{"formula": "Ba₃Nb₁₆O₂₃", "sg": "Cmmm", "xc": "r2SCAN, Reuss's bound at 300 K", "BR (300 K, r2SCAN) [GPa]": 183.9}
{"formula": "Sc5Al3", "sg": "C2/m", "case": "(100) surface", "xc": "r2SCAN meta-GGA", "surface energy [J/m2]": 1.43}
{"formula": "Pr2Ir3Al9", "sg": "Cmcm", "xc": "r2SCAN meta-GGA", "remark": "4f moments left out", "total magnetic moment per atom [Bohr magnetons per atom]": 0.00}
{"formula": "LaPt₂B", "sg": "P6₂22", "xc": "r2SCAN meta-GGA", "total magnetic moment per atom [Bohr magnetons per atom]": 0.00}
{"formula": "CdZn₃S₄", "sg": "P-43m", "xc": "ensemble Monte Carlo (on r2SCAN's valleys corrected by HSE06)", "average electron transit velocity for the first 50 nm traveled in a 100 kV/cm field [10⁷ cm/s]": 2.21, "electron vd (100 kV/cm) [10⁷ cm/s]": 1.57}
{"formula": "MgAlBO4", "sg": "Pnma", "xc": "r2SCAN meta-GGA", "Debye-averaged speed of sound [km/s]": 6.53, "maximum sound velocity over all directions [km/s]": 11.54, "minimum sound velocity over all directions [km/s]": 5.41, "polycrystalline acoustic impedance [MRayl]": 34.4, "amorphous limit of the lattice thermal conductivity at 300 K from the Cahill model [W/(m·K)]": 1.77}
{"formula": "Sc₂SeS₂", "sg": "Fddd", "xc": "r2SCAN+rVV10", "ρ [g/cm3]": 3.52, "energy relative to competing phases [meV/atom]": 1, "crystal binding energy relative to isolated atoms [eV/atom]": 5.59}
{"formula": "Li2ZnSnSe4", "sg": "I-4", "xc": "r2SCAN+rVV10", "volume [Å3/atom]": 24.3, "measured": "Li2ZnSnSe4 (Pc): volume 24.45 Å³/atom (296 K, diffraction)"}
{"formula": "EuAl₂S₄ (europium thioaluminate)", "sg": "Cccm", "xc": "r2SCAN meta-GGA", "modulus of elasticity in shear [GPa]": 27, "modulus of elasticity in tension [GPa]": 66}
{"formula": "BaTiNb₄O₁₃", "sg": "Cmcm", "xc": "r2SCANh, of the electrons alone, at long wavelengths", "optical index n": 2.243, "birefringence δ": 0.087}
{"formula": "FeSeO4", "sg": "Cmcm", "xc": "r2SCAN+U", "formation energy per atom [eV/atom]": -1.11}
{"formula": "In3AlP4", "sg": "P-43m", "xc": "r2SCAN meta-GGA", "ρ [g/cm3]": 4.23, "energy relative to competing phases [meV/atom]": 9, "crystal binding energy relative to isolated atoms [eV/atom]": 3.50}